Computed values

When GeSi3 (Cm) is calculated with GFN1-xTB (tight binding), the volume is 23.4 Å³ per atom. When Nb3Au (Pm-3n) is calculated with PET-MAD-S 1.6 (machine-learned potential), the volume is 17.8 Å³ per atom. Experiment gives it a volume of 17.66 Å³/atom (diffraction). We ran GGA-PBE on In3AlN4 (Pm) and found that its volume is 14.6 Å³ per atom. When HfOS (P213) is calculated with GGA-PBEsol, the volume is 15.1 Å³ per atom.